Computed values

At the rev-vdW-DF2 level, alpha-tin monosulfide shows a density of 5.09 g/cc. Experiment gives it a density of 5.2 g/cm³ (orthorhombic).

According to r2SCAN+U, trigonal KFe2SbO5 (P3) has a formation enthalpy of -1.66 eV per atom.

At the r2SCAN+U level, orthorhombic TlMnPO4 (Pna21) shows a formation enthalpy of -2.18 eV per atom.

At the PBE level, tetragonal calcium sulfate (P4/nbm) shows a formation enthalpy of -2.06 eV per atom. In the lab, CaSO4 (anhydrite, Cmcm) shows a formation enthalpy of -342.4 kcal/mol (298 K).

At the a study of an altermagnet's splitting in HSE06 (with r2SCAN+U's k-mesh correction) level, monoclinic NiMoO(PO4) (C2/c) (remark: from a coarse k-mesh) shows an average altermagnetic spin splitting (HSE06) of 0.126 eV.

At the r2SCAN+rVV10 level, orthorhombic TaNSe (Pmmn) shows a net spin moment of 0.00 μB/atom.

At the r2SCAN level, CaNiH3 (Pm-3m) shows a formation enthalpy of -0.52 eV per atom.

At the r2SCAN+U level, triclinic LuFe2HfO6 (lutetium iron hafnium oxide) (P1) shows a net spin moment of 0.00 μB/atom.

According to r2SCAN, cubic zirconium monohydride (Fd-3m) has a formation enthalpy of -0.35 eV per atom.

At the r2SCAN level, cubic Hf6CuAu intermetallic (Pm-3) shows a formation enthalpy of -0.10 eV per atom.

According to r2SCAN+U, CoAsO4 (P21/c) (no spin) has a B_0 of 248 GPa.

According to r2SCAN+rVV10, RbBaBr3 (Pnma) has a formation enthalpy of -2.26 eV per atom.

At the r2SCAN level, trigonal Ba2Be4Al2O9 (barium beryllium aluminum oxide) (P3) shows a shear elastic modulus of 89 GPa and a Young's modulus (Y) of 222 GPa.

At the r2SCAN+U level, tetragonal LaNiO3 (lanthanum nickel oxide) (I4/mcm) shows a density of 7.19 g/cc, an energy relative to competing phases of -38 meV atom⁻¹ and a DOS at the Fermi level of 0.12 per eV per atom. Measurements on LaNiO3 (rhombohedral, R-3c) find a density of 7.219 g/cm³.

According to r2SCAN, orthorhombic vanadium(III) oxybromide (Pmmn) has a density of 4.36 g/cc, an energy relative to competing phases of 10 meV atom⁻¹ and a cohesive energy of 4.94 eV per atom. Experimentally, it has a density of 4.53 g/cm³ (X-ray density).

At the r2SCAN+U level, orthorhombic CsK2Fe3F12 (cesium potassium iron fluoride) (Pmma) shows a highest magnetic moment on any atom of 4.03 Bohr magnetons, a magnetisation μ_0M of 0.00 T and an energetic preference for ferromagnetism over the lowest-lying alternative ordering of -95 meV per magnetic atom.

At the r2SCAN+U level, rhombohedral Fe3CrO6 (iron chromium oxide) (R32) shows a formation enthalpy of -1.86 eV per atom.

According to BEEF-vdW, triclinic Be3Ga2B2S9 (P1) (compare: mixture) has a DFT formation energy E_form (BEEF-vdW) of -0.717 eV per atom, a BEEF-vdW ensemble standard deviation of the formation energy of 0.120 eV per atom, a spread of ΔE = E − E(competing-phase mixture) of 24 meV atom⁻¹ and a fraction of the ensemble in which it is lower in energy than the mixture of competing phases of 2 %.

At the r2SCAN+U level, trigonal Ba2MnIrO6 (barium manganese iridium oxide) (P-3m1) shows a density of 7.19 g/cc and an energy relative to competing phases of 38 meV atom⁻¹.

According to HSE06, rhombohedral InNbF6 (indium niobium fluoride) (R-3) has a computed band-gap energy of 3.89 eV.

According to r2SCAN+rVV10, trigonal Bi2RhTe3Cl3 (P31m) has a volume of 30.6 Å3/atom.

At the r2SCAN level, rhombohedral CsMg(N3)3 (R-3m) shows a formation enthalpy of -0.04 eV per atom.

According to r2SCAN, cubic Co6NiRh intermetallic (Fm-3m) has a formation enthalpy of 0.01 eV per atom.

According to r2SCAN+rVV10, orthorhombic tungsten diphosphide (Cmc21) has a formation enthalpy of -0.42 eV per atom.

According to r2SCAN, rhombohedral thallium lead iodide (R-3) has a volume of 47.2 Å3/atom. In the lab, TlPbI3 (Cmcm) shows a volume of 40.81 Å³/atom (diffraction).

At the r2SCAN level, tetragonal PaTi2Si2C (P4/mmm) shows a density of 6.96 g/cc, an energy relative to competing phases of 29 meV atom⁻¹, a cohesive energy of 6.20 eV per atom and a DOS at the Fermi level of 0.83 per eV per atom.

At the r2SCAN+U level, orthorhombic Li3MnO2F2 (Cmmm) shows a density of 3.47 g/cc and an energy relative to competing phases of 34 meV atom⁻¹.

According to HSE06 with spin-orbit coupling, monoclinic thallium(III) oxide (C2/m) has a computed band-gap energy of 0.34 eV. Experimentally, Tl2O3 (Ia-3) has a band gap of 1.4 eV.

At the G0W0 with spin-orbit coupling level, monoclinic Tl2BaF8 (thallium barium fluoride) (C2/m) shows a computed band-gap energy of 4.96 eV.

At the r2SCAN level, cubic YbZrF6 (ytterbium zirconium fluoride) (Fm-3m) shows a density of 3.95 g/cc, an energy relative to competing phases of 30 meV atom⁻¹ and a cohesive energy of 5.66 eV per atom.

At the r2SCAN+rVV10 level, hexagonal ScAl3C3 (scandium aluminum carbide) (P63/mmc) shows a density of 3.33 g/cc and a cohesive energy of 6.02 eV per atom.

At the r2SCAN level, Ag3VO4 (C2) (no spin) shows a density of 6.17 g/cc and a cohesive energy of 4.29 eV per atom.